DFT results

1. cubic NO3Y4 in No. 221: r2SCAN VRH Poisson's ratio 0.237, polycrystalline longitudinal elastic wave velocity vl 7.030 km/s, transverse elastic wave velocity in the polycrystal 4.126 km/s, elastic Debye temperature θD 565.4 K
2. zinc-blende cadmium selenide: r2SCAN VRH Poisson's ratio 0.366, polycrystalline longitudinal elastic wave velocity vl 3.631 km/s, transverse elastic wave velocity in the polycrystal 1.667 km/s, elastic Debye temperature θD 182.2 K; vs experimental value: CdSe (P63mc): Poisson's ratio 0.37, longitudinal speed of sound 3.68 km/s (polycrystal, 295 K, ultrasonic pulse-echo), transverse speed of sound 1.59 km/s, Debye temperature 180 K
3. Hf3Al in Pm-3n, on the lattice of Nb3Al: r2SCAN VRH Poisson's ratio 0.315, polycrystalline longitudinal elastic wave velocity vl 4.718 km/s, transverse elastic wave velocity in the polycrystal 2.454 km/s, elastic Debye temperature θD 315.4 K
4. cubic AgPd2Zn in No. 225, initial space group I4/mmm: PET-MAD-S 1.6 (machine-learned potential) VRH Poisson's ratio 0.409
5. cubic silver tetracyanoborate in No. 215: PBEsol VRH Poisson's ratio 0.451, polycrystalline longitudinal elastic wave velocity vl 4.895 km/s
6. cubic Ga12Zr in No. 225: HSE06 VRH Poisson's ratio 0.390
7. trigonal FrKNaP in No. 164: PBEsol (remark: doubtful: two programs disagree under PBEsol) VRH Poisson's ratio 0.204
8. cubic potassium magnesium chloride in No. 221: HSE06 VRH Poisson's ratio 0.257, polycrystalline longitudinal elastic wave velocity vl 5.142 km/s, transverse elastic wave velocity in the polycrystal 2.940 km/s, elastic Debye temperature θD 333.6 K
9. cubic GePd7 in No. 225: optPBE-vdW VRH Poisson's ratio 0.392, polycrystalline longitudinal elastic wave velocity vl 4.337 km/s, transverse elastic wave velocity in the polycrystal 1.829 km/s, elastic Debye temperature θD 247.4 K
10. cubic MoPd12 in No. 204: PBEsol VRH Poisson's ratio 0.364, polycrystalline longitudinal elastic wave velocity vl 4.798 km/s, transverse elastic wave velocity in the polycrystal 2.220 km/s, elastic Debye temperature θD 301.2 K
11. cubic Al6Ba4O12Se in No. 217: r2SCAN VRH Poisson's ratio 0.301, polycrystalline longitudinal elastic wave velocity vl 6.185 km/s, transverse elastic wave velocity in the polycrystal 3.297 km/s, elastic Debye temperature θD 411.7 K
12. cubic Al4LaY in No. 216: PBEsol VRH Poisson's ratio 0.223, polycrystalline longitudinal elastic wave velocity vl 5.724 km/s, transverse elastic wave velocity in the polycrystal 3.420 km/s, elastic Debye temperature θD 409.2 K